We ran HSE06 on double perovskite Ca2AlTaO6 and found that its theoretical least direct gap is 5.97 eV and its theoretical band gap with spin-orbit coupling is 5.80 eV.
We ran HSE06 on Sr6SnO8 in Fm-3m, No. 225 and found that its theoretical least direct gap is 4.07 eV, its density is 4.95 g/cm³ and its energy above competing phases is 16 meV/atom.
We ran HSE06 on CsAsS3 in Cmce and found that its theoretical least direct gap is 2.34 eV.
When chalcopyrite ZnSiAs2 in I-42d, No. 122 is calculated with r2SCAN, the theoretical least direct gap is 1.42 eV. In the lab, it shows a smallest direct gap of 2.12 eV (300 K, reflectance spectra).
We ran HSE06 on BS in C2/m, No. 12 and found that its theoretical least direct gap is 3.60 eV.
When Ba2AuN in R-3m is calculated with HSE06, the theoretical least direct gap is 1.14 eV and the theoretical band gap with spin-orbit coupling is 1.00 eV.
We ran HSE06 on Y2CBr2 in R-3m, No. 166 and found that its theoretical least direct gap is 1.66 eV and its theoretical band gap with spin-orbit coupling is 1.53 eV.
We ran r2SCAN on Sr3AlHfTaO9 in P3c1, No. 158 and found that its theoretical least direct gap is 4.17 eV.
We ran HSE06 on PdF2 in P21/c, No. 14 and found that its theoretical least direct gap is 2.90 eV, its theoretical band gap with spin-orbit coupling is 2.80 eV, its density is 4.94 g/cm³ and its energy above competing phases is 14 meV/atom. Experimentally, PdF2 (tetragonal, P42/mnm) has a density of 5.8 g/cm³.
We ran HSE06 on SrCaFeAlO5 in P212121, No. 19 and found that its theoretical least direct gap is 3.30 eV.
We ran HSE06 on Mg5Zn2O7 in C2/m, No. 12 and found that its theoretical least direct gap is 5.36 eV.
We ran HSE06 on MgZn2BeTe4 in I-4, No. 82 and found that its theoretical least direct gap is 2.84 eV.
When K2Zn2ZrS5 in C2/m, No. 12 is calculated with HSE06, the theoretical least direct gap is 1.53 eV and the theoretical band gap with spin-orbit coupling is 1.49 eV.
We ran HSE06 on β-MgMoO4 and found that its theoretical least direct gap is 5.23 eV and its theoretical band gap with spin-orbit coupling is 5.20 eV. In the lab, MgMoO4 (C2/m) shows an optical gap of 4.97 eV (the energy at which the edge's Urbach tails converge, from 100 to 500 K, by optical absorption, on a single crystal).
When Mg2TeSe in I-42d, No. 122 is calculated with HSE06, the theoretical least direct gap is 3.22 eV.
We ran HSE06 on TiTcO4 in P-421m and found that its theoretical least direct gap is 2.28 eV.